{"compound": "AlGeSe", "space_group": "No. 166", "method": "r2SCAN+rVV10", "formation energy from the elements [eV/atom]": -0.6}
{"compound": "NaAlTe2", "space_group": "No. 2", "method": "DFT (r2SCAN)", "ρ_calc [g/cc]": 3.87, "energy relative to competing phases [meV/atom]": 8, "cohesive energy [eV/atom]": 3.13}
{"compound": "PbSe2(112) slab", "space_group": "No. 140", "method": "r2SCAN+rVV10", "surface energy [J m-2]": 0.4}
{"compound": "KNaCu6S4", "space_group": "Cm", "method": "DD-r2SCANH with spin-orbit coupling", "energy by which the lowest direct gap exceeds the band gap with the DD-r2SCANH functional [eV]": 0.09}
{"compound": "CsTiO(NO3)3", "space_group": "P21", "method": "DFT (r2SCAN)", "magnetic moment [μ_B/atom]": 0.0}
{"compound": "Al2TeO6", "space_group": "No. 136", "system": "temperature: 300", "method": "Boltzmann equation in PET-MAD, on a structure that the potential relaxed and DFT didn't", "proportion of lattice thermal conductivity due to interband phonon tunnelling at 300 K (Boltzmann transport, machine-learned interatomic potential) [%]": 1.42, "four-phonon scattering fraction for heat-carrying phonons at 300 K (BTE, MLIP) [%]": 1.8, "Λ at κ_cum/κL = 0.5 (MLP-based phonon BTE, 300 K) [nm]": 84.8, "aa component of the lattice thermal conductivity tensor at 300 K (phonon Boltzmann equation, ML interatomic potential) [W/(m K)]": 28.67, "b-axis lattice thermal conductivity at 300 K (machine-learned interatomic potential, phonon BTE) [W/(m K)]": 28.67, "lattice thermal conductivity along the c axis at 300 K (BTE, MLIP) [W/(m K)]": 35.35}
{"compound": "AlNb3O6", "space_group": "No. 182", "system": "temperature: 300", "method": "Boltzmann equation in PET-MAD, on a structure that the potential relaxed and DFT didn't", "proportion of lattice thermal conductivity due to interband phonon tunnelling at 300 K (Boltzmann transport, machine-learned interatomic potential) [%]": 1.73, "four-phonon scattering fraction for heat-carrying phonons at 300 K (BTE, MLIP) [%]": 1.6, "Λ at κ_cum/κL = 0.5 (MLP-based phonon BTE, 300 K) [nm]": 48.5, "aa component of the lattice thermal conductivity tensor at 300 K (phonon Boltzmann equation, ML interatomic potential) [W/(m K)]": 27.05, "b-axis lattice thermal conductivity at 300 K (machine-learned interatomic potential, phonon BTE) [W/(m K)]": 27.05, "lattice thermal conductivity along the c axis at 300 K (BTE, MLIP) [W/(m K)]": 12.58}
{"compound": "Ti3Rh2SnO", "space_group": "No. 227", "method": "DFT-PBEsol", "formation energy from the elements [eV/atom]": -1.3}
{"compound": "CsIn3S5", "space_group": "No. 14", "method": "r2SCAN+rVV10", "bulk modulus B0 [GPa]": 18}
{"compound": "Zr2CH2", "space_group": "P-3m1", "method": "DFT (r2SCAN)", "ρ_calc [g/cc]": 6.09, "energy relative to competing phases [meV/atom]": -127, "cohesive energy [eV/atom]": 5.64, "DOS at the Fermi level [per eV per atom]": 0.13}
{"compound": "Hf2B2N", "space_group": "No. 187", "method": "DFT (r2SCAN)", "formation energy from the elements [eV/atom]": -1.3}
{"compound": "Na10Cu5Ti4SnO20", "space_group": "C2/m", "method": "r2SCAN+U", "ρ_calc [g/cc]": 4.54, "energy relative to competing phases [meV/atom]": 35}
{"compound": "Y6BeI12", "space_group": "No. 148", "method": "DFT-PBEsol", "ρ_calc [g/cc]": 4.91, "energy relative to competing phases [meV/atom]": 52}
{"compound": "Zr3TiNb4O12N4", "space_group": "No. 1", "method": "hybrid DFT (HSE06)", "remark": "without LO-TO splitting", "maximum zone-center phonon frequency (no LO-TO splitting) [cm-1]": 856}
{"compound": "TiSnO3", "space_group": "No. 163", "method": "r2SCAN, without spin-orbit coupling, over all directions", "conduction-band effective mass [m₀]": 2.29}
{"compound": "Ga2AlP3", "space_group": "No. 119", "method": "DFT (r2SCAN)", "atomic volume [Å^3/atom]": 20}
{"compound": "spinel Sn3N4", "space_group": "No. 227", "method": "DFT (r2SCAN)", "magnetic moment [μ_B/atom]": 0.0}
{"compound": "CsSb", "space_group": "P21/c", "system": "temperature: 300", "method": "Boltzmann equation in PET-MAD, on a structure that the potential relaxed and DFT didn't", "average lattice thermal conductivity at 300 K from the Boltzmann transport equation with a machine-learned potential [W/(m K)]": 0.36, "lattice thermal conductivity (LTC) along the highest-LTC direction, MLFF-based BTE, 300 K [W/(m K)]": 0.49, "lattice thermal conductivity along the least conductive direction at 300 K (BTE, machine-learned potential) [W/(m K)]": 0.24, "highest-to-lowest directional ratio of lattice thermal conductivity κl at 300 K obtained by solving the BTE with a machine learning potential (MLP)": 2.10, "mean lattice contribution to the thermal conductivity at 300 K with all elements monoisotopic (Boltzmann equation, machine-learnt potential) [W/(m K)]": 0.36, "MLIP-predicted mean relative line width of the phonon modes at 300 K from the Peierls-Boltzmann equation [%]": 4.10}
{"compound": "Pd2Ga2O7", "space_group": "No. 10", "method": "Boltzmann equation in the hybrid HSE06", "wave-like tunneling fraction of κL at 300 K from the Boltzmann transport equation with HSE06 [%]": 6.28, "maximum-to-minimum directional phonon thermal conductivity ratio at 300 K from HSE06": 3.8, "lowest principal lattice thermal conductivity κ_lat at T = 300 K with the HSE06 hybrid functional [W/(m K)]": 4.50, "mean relative phonon linewidth at 300 K (HSE06) [%]": 1.6, "average lattice thermal conductivity at 300 K from the Boltzmann transport equation (HSE06) [W/(m K)]": 9.37}
{"compound": "Li4MgPtS4", "space_group": "No. 12", "method": "HSEsol", "atomic volume [Å^3/atom]": 17}
{"compound": "Sc2TiPt6Al3(116) slab", "space_group": "No. 139", "method": "DFT (r2SCAN)", "surface energy [J m-2]": 1.3}
{"compound": "MnTiO4", "space_group": "Cmmm", "system": "temperature: 300", "method": "Boltzmann equation in r2SCAN+U", "mean relative phonon linewidth at 300 K (BTE, r2SCAN+U) [%]": 1.86, "proportion of κ_lat due to intermode phonon tunnelling at 300 K (Boltzmann transport, r²SCAN+U) [%]": 1.74}
{"compound": "SrSc2Se4", "space_group": "No. 10", "method": "hybrid DFT (HSE06)", "theoretical band gap [eV]": 1.6}
{"compound": "AgSbO3", "space_group": "No. 201", "method": "hybrid DFT (HSE06)", "theoretical Eg (direct) [eV]": 1.98, "lab value": "AgSbO3 (Fd-3m): band gap 2.3 eV (powder, spectroscopic ellipsometry)"}
{"compound": "baddeleyite-type TiO2", "space_group": "No. 14", "method": "r2SCANh, of the electrons alone, at long wavelengths", "birefringence": 0.121, "n": 2.524, "lab value": "TiO2 (anatase, I41/amd): refractive index 2.6 (at 589 nm, natural mineral); TiO2 (rutile, P42/mnm): size of the birefringence 0.287 (mean value)"}
{"compound": "VReB2", "space_group": "No. 109", "system": "spin-orbit: if heavy", "method": "Eliashberg theory (on r2SCAN's linear response, with PBEsol's spin-orbit correction)", "coherence length ξ of the defect-free superconductor from r2SCAN, with any correction for spin-orbit interaction [nm]": 442, "relative spread of the superconducting gap over the Fermi surface (r2SCAN, with any SOC correction) [%]": 73, "λep⟨(ħω)²⟩ in r²SCAN, including any correction for spin–orbit coupling [meV²]": 687}
{"compound": "YOF", "space_group": "No. 81", "method": "DFT (r2SCAN)", "shear modulus [GPa]": 59, "Young's modulus of elasticity [GPa]": 153}
{"compound": "SrFe2Al4Si2", "space_group": "P4/mmm", "method": "DFT (r2SCAN)", "ρ_calc [g/cc]": 4.14, "energy relative to competing phases [meV/atom]": 102, "cohesive energy [eV/atom]": 4.10, "DOS at the Fermi level [per eV per atom]": 0.36}
{"compound": "MgB4", "space_group": "No. 62", "method": "full matrix elements in PBEsol, on HSE06's bands", "μn computed using full matrix elements [cm² V⁻¹ s⁻¹]": 94}
{"compound": "TiTa3C2N2", "space_group": "R-3m", "method": "DFT-PBEsol", "magnetic moment [μ_B/atom]": 0.0}
{"compound": "La2MgO4", "space_group": "Cmce", "method": "PBE0", "atomic volume [Å^3/atom]": 14}
{"compound": "BeO", "space_group": "No. 62", "system": "compare: structure", "method": "DFT (LDA)", "V_LDA [Å^3/atom]": 6.87, "LDA-calculated formation enthalpy ΔHf at 0 K [eV/atom]": -3.030, "lab value": "BeO (P63mc): volume 6.90 Å³/atom (diffraction); BeO (bromellite, P63mc): formation enthalpy -145.7 kcal/mol"}